Simulation summary

HSE06@PBE gives NaLiTa₂O₆ [R3] a theoretical largest energy gap near the Fermi level of 5.179 eV and a theoretical energy gap between occupied and unoccupied states of 5.179 eV.
HSE06@PBE predicts that arsenic on the selenium site (site 2 of 2) in Se₂S₇ [P1] (dopant: As, 25%) (remark: doubtful) has a theoretical largest energy gap near the Fermi level of 0.973 eV.
PBE predicts that a neutral missing nitrogen atom (site 2 of 4) in In₃GaN₄ [P3m1] (calculated in a cell of 32 atoms) has a theoretical largest energy gap near the Fermi level of 0.664 eV and a theoretical energy gap between occupied and unoccupied states of 0.000 eV.
Experiment gives undoped LiBO2 (P21/c) an optical gap of 7.56 eV (vacuum-UV transmission cutoff). PBE0@PBE predicts that a neutral oxygen self-interstitial in lithium metaborate [I4̄2d] (calculated in a cell of 32 atoms) has a theoretical largest energy gap near the Fermi level of 8.867 eV and a theoretical energy gap between occupied and unoccupied states of 8.867 eV.
HSE06 gives lead on the scandium site in ScB₃O₆ [C2] (substituted fraction x = 1/4) a theoretical largest energy gap near the Fermi level of 3.744 eV, a theoretical energy gap between occupied and unoccupied states of 1.185 eV, a total magnetization of the cell of 1 μ_B and a largest single-site spin moment (m_max) of 0.173 μ_B.
Experiment gives C (Fd-3m) a band gap of 5.33 eV (diamond). PBEsol gives cubic diamond (carbon) a theoretical largest energy gap near the Fermi level of 4.022 eV and a theoretical energy gap between occupied and unoccupied states of 4.022 eV.
PBEsol gives niobium on the zirconium site in lead zirconate titanate 50/50 [P4mm] (substituted fraction x = 1/4) a theoretical largest energy gap near the Fermi level of 2.093 eV and a theoretical energy gap between occupied and unoccupied states of 0.000 eV.
In experiments on GaAl2N3 (alloy, P63mc), the band gap is 4.87 eV (film, optical transmittance and reflectance). PBEsol predicts that GaAl₂N₃ [P3m1] has a theoretical largest energy gap near the Fermi level of 2.887 eV and a theoretical energy gap between occupied and unoccupied states of 2.887 eV.